First-principles data

crystal	space group	system	functional	calculated E_gap [eV]	experiment
PdPt5Ta4	P4/mmm	uniaxially strained by +1.5% along [100]	HISS+SOC	0.0	-
CdCu3Ti8	C2/m	uniaxially strained by +2.4% along [001]	r²SCAN	0.0	-
As2NNi2Sr2	C2/m	-	GGA-PBEsol	0.0	-
HfN4VZr2	Cm	uniaxially strained by -1.5% along [100]	r²SCAN	0.0	-
GaO2SbSe	P4mm	under biaxial strain of +0.75% in the (001) plane	HSE	1.5	-
O6Pb2SnZr	Pm	under biaxial strain of +1.5% in the (001) plane	DFT-LDA	2.2	-
Nb2Si6Ta	I2_12_12_1	I212121-type order, 67% pairs of dissimilar atoms	MVS	0.0	-
Cl2Ge3H10N2O4	P-1	-	DD-RSH-CAM	7.7	-
MnSe4Sn	P2/m	90° spin spiral	HISS	0.0	-
zinc blende SnTe	-	-	GGA-PBEsol	0.0	SnTe (rock salt): band gap = 0.18 eV (300 K, direct)
CuInTe2	Pmn2_1	under biaxial strain of +3% in the (001) plane, other dimensions fixed	HSE	0.3	unstrained CuInTe2 (I-42d): band gap = 0.95 eV
scheelite-type O4PbW	-	uniaxially strained by +0.5% along [001]	r²SCAN	3.6	unstrained O4PbW (I41/a): band gap = 4.7 eV (thermoluminescence and photocurrent)
InPd4Sc2Zn	R-3m	under biaxial strain of +0.75% in the (11-20) plane	r²SCAN	0.0	-
Cu2ZnSiSe4	Pmn21	-1% biaxial strain in the (010) plane	HSE	1.8	unstrained Cu2ZnSiSe4 (wurtz-stannite, Pmn21): band gap = 2.15 eV (indirect, E perpendicular to c, extrapolated to 0 K)
C10H8BrNO2S	P-1	-	r²SCAN	3.9	-
K2TaNbO6	Fm-3m	-	DD-r2SCANH	3.7	KTa0.5Nb0.5O3 (alloy): band gap = 3.6 eV